Calculated properties

TaVAl6 (space group Cmmm, no. 65) by PBE → atomic volume 15 A^3/atom
BN (space group P-6m2), +1.5% biaxial strain in the (0001) plane by rev-vdW-DF2 → atomic volume 9 A^3/atom [measured: unstrained BN (F-43m): volume 5.91 Å³/atom (diffraction)]
Zr (space group Fm-3m) by PBEsol → atomic volume 22 A^3/atom [measured: Zr (Im-3m): volume 23.72 Å³/atom (diffraction)]
RbN3 (rubidium azide) (space group R-3m, no. 166) by SevenNet-l3i5+D3(BJ) (machine-learned potential) → atomic volume 23 A^3/atom
rock-salt ZnO (space group Fm-3m) by PET-OMat-S (machine-learned potential) → atomic volume 10 A^3/atom [measured: ZnO (P63mc): volume 11.90 Å³/atom (293 K, diffraction)]
LiNO3 (lithium nitrate) (space group R-3c, no. 167) by r2SCAN → atomic volume 9 A^3/atom
Heusler TiCu2Al by r2SCAN → atomic volume 13 A^3/atom [measured: volume 13.66 Å³/atom (diffraction)]
Pt2Al3 (space group P-3m1, no. 164), +1% uniaxial strain along [0001] by r2SCAN → atomic volume 16 A^3/atom
ordered CsI0.5Cl0.5 (space group P4/mmm, no. 123) by PBEsol → atomic volume 40 A^3/atom
MgZn3Te4 (space group I-42m) by PBEsol → atomic volume 29 A^3/atom
rock-salt scandium arsenide, at 5 GPa by r2SCAN → atomic volume 20 A^3/atom [measured: ScAs (Fm-3m) at ambient pressure: volume 20.39 Å³/atom (diffraction)]
MnP-type NiSi (space group Pnma) by PET-MAD-S 1.6 (machine-learned potential) → atomic volume 12 A^3/atom [measured: volume 12.09 Å³/atom (diffraction)]
half-Heusler LiZnAs (space group F-43m), at 12 GPa by PBEsol → atomic volume 15 A^3/atom
Ga2PAs (space group R-3m) by r2SCAN → atomic volume 18 A^3/atom
TiSi2C3 (space group I-4m2), +1% biaxial strain in the (001) plane by PBE → atomic volume 12 A^3/atom
Ba3Al2Si2 (space group Immm, no. 71) by PBEsol → atomic volume 30 A^3/atom [measured: volume 29.86 Å³/atom (diffraction)]
HfWAlC (space group P-6m2, no. 187) by r2SCAN → atomic volume 15 A^3/atom
Zn2HgSSe2 (space group I-4m2, no. 119) by PET-OMat-S (machine-learned potential) → atomic volume 25 A^3/atom
VNbN2 (space group P-6m2, no. 187) by PBEsol → atomic volume 9 A^3/atom
Zr2CN (space group P4/mmm, no. 123) by PET-OMAD-S (machine-learned potential) → atomic volume 12 A^3/atom
B3 aluminum antimonide, +3% uniaxial strain along [110] by rSCAN → atomic volume 30 A^3/atom [measured: unstrained AlSb (F-43m): volume 28.86 Å³/atom (diffraction)]
Sc2InYN4 (space group Cmmm) by PET-OMat-S (machine-learned potential) → atomic volume 13 A^3/atom
B2NP (space group P3m1, no. 156), +0.8% uniaxial strain along [1-100] by PBEsol → atomic volume 9 A^3/atom
Ta2AgAl5 (space group P4/mmm, no. 123) by r²SCAN+D3(BJ) → atomic volume 16 A^3/atom